{"formula": "ThAuIn", "sg": "P-62m", "xc": "r²SCAN", "E_f [eV atom⁻¹]": -0.7}
{"formula": "tetragonal KGaTe₂", "sg": "I4/mcm, no. 140", "xc": "r2SCAN+rVV10", "total magnetic moment per atom [μB per atom]": 0.0}
{"formula": "Ca3Mn2O7", "sg": "Cmc21", "xc": "r2SCAN+U", "density [g/cm3]": 4.28, "energy relative to competing phases [meV atom⁻¹]": 5}
{"formula": "triclinic KB₄F₁₃", "sg": "P1, no. 1", "xc": "r²SCAN", "density [g/cm3]": 2.29, "E_coh [eV atom⁻¹]": 5.14}
{"formula": "rhombohedral CsIO₃", "sg": "R3m, no. 160", "xc": "DD-r2SCANH with spin-orbit coupling", "calculated E_gap [eV]": 5.2, "lab value": "band gap = 4.2 eV (powder)"}
{"formula": "tetragonal CaMnGa₂Si", "sg": "P4/nmm, no. 129", "xc": "r²SCAN", "E_f [eV atom⁻¹]": -0.4}
{"formula": "orthorhombic RbPa₃O₈", "sg": "Amm2, no. 38", "case": "non-spin-polarized", "xc": "r²SCAN", "E_f [eV atom⁻¹]": -3.6}
{"formula": "tetragonal Na₅TlGa₄", "sg": "I4₁/a, no. 88", "xc": "r²SCAN", "total magnetic moment per atom [μB per atom]": 0.0}
{"formula": "trigonal Cr₃TeI₇", "sg": "P3m1, no. 156", "xc": "r2SCAN+rVV10", "total magnetic moment per atom [μB per atom]": 0.8}
{"formula": "monoclinic KSbSe₂", "sg": "C2/c, no. 15", "xc": "PBE", "V/N [Å³ per atom]": 35, "lab value": "KSbSe2 (P-1): volume = 30.48 Å³/atom (diffraction)"}
{"formula": "trigonal LuCuSe₂", "sg": "P3m1, no. 156", "xc": "HSE06", "calculated E_gap [eV]": 2.0}
{"formula": "tetragonal KCoF₃", "sg": "I4/mcm, no. 140", "xc": "r²SCAN", "V/N [Å³ per atom]": 13, "lab value": "KCoF3 (Pm-3m): volume = 13.49 Å³/atom (diffraction)"}